Calculated properties

## Ca2Mg2Pd (No. 139)
r²SCAN results
width of the hyperbolic energy window: 0.00 eV
CIE 1976 a,b chroma: 0.00
CIE L*: 88
CIE a*: 0.00
yellowness (b*): 0.00
smallest principal value of ħω_p: 5.29 eV

## ScMnNi2 (Fm-3m)
r²SCAN results
atomic volume: 14 Å³/atom

## CsCl-type ScAl
r²SCAN results
ΔE_f: -0.5 eV atom⁻¹

## HgPbBi (P3m1)
LDA results
magnetic moment per atom: 0.0 μ_B/atom

## Ge2SbTe3Cl (R3m)
r²SCAN+rVV10 results
magnetic moment per atom: 0.0 μ_B/atom

## sulvanite Cu3NbTe4 (P-43m), temperature: 300
GGA-PBEsol results
largest eigenvalue of the κ_l tensor at 300 K (Peierls–Boltzmann equation, DFT-PBEsol): 5.52 W/m-K
smallest principal value of the PBEsol BTE lattice thermal conductivity tensor at 300 K: 5.52 W/m-K
ratio of highest to lowest directional lattice thermal conductivity at 300 K from the Boltzmann transport equation with PBEsol: 1.00
directionally averaged isotopically pure lattice thermal conductivity κ_lat at 300 K from the Boltzmann transport equation with the PBEsol functional: 5.62 W/m-K
PBEsol-BTE average phonon linewidth normalized by frequency at 300 K: 0.9 %
PBEsol BTE phonon MFP at 50% thermal conductivity accumulation at 300 K: 77.6 nm

## γ′-gallium selenide
DD-r²SCANH with spin-orbit coupling results
computed band gap: 2.0 eV
experiment: GaSe (P-6m2): band gap = 2.0 eV (300 K)

## PdInO2 (No. 166)
r²SCAN results
magnetic moment per atom: 0.0 μ_B/atom

## Bi2Ge3Te6 (No. 160)
r²SCAN+D4 results
D_calc: 6.82 g/cc
energy above the convex hull of competing phases: 61 meV/atom
DOS at the Fermi level: 0.09 per eV per atom
experiment: density = 7.15 g/cm³ (directly measured density)

## ordered CsTe0.5Se1.5 (No. 8)
r²SCAN+rVV10 results
D_calc: 4.50 g/cc
energy above the convex hull of competing phases: 40 meV/atom
cohesive energy per atom: 2.88 eV atom⁻¹

## Mg2ScTaO6 (No. 148)
HSE results
computed band gap: 6.2 eV

## AlB2-type titanium diboride
r²SCAN, fully quasi-harmonic results
orientationally averaged coefficient of linear thermal expansion α_L at 300 K from fully quasiharmonic r²SCAN calculations: 5.1 10⁻⁶/K
experiment: linear thermal expansion coefficient = 7.8 10⁻⁶/K

## CdSnF4 (Aem2)
r²SCAN results
magnetic moment per atom: 0.0 μ_B/atom

## PaRuGa2 (No. 63)
GGA-PBE results
D_calc: 10.58 g/cc
energy above the convex hull of competing phases: -3 meV/atom
cohesive energy per atom: 5.26 eV atom⁻¹
DOS at the Fermi level: 0.79 per eV per atom

## Nb2Be3 (No. 43)
r²SCAN results
ΔE_f: -0.2 eV atom⁻¹

## Ni2BeZn (No. 123)
r²SCAN results
magnetic moment per atom: 0.0 μ_B/atom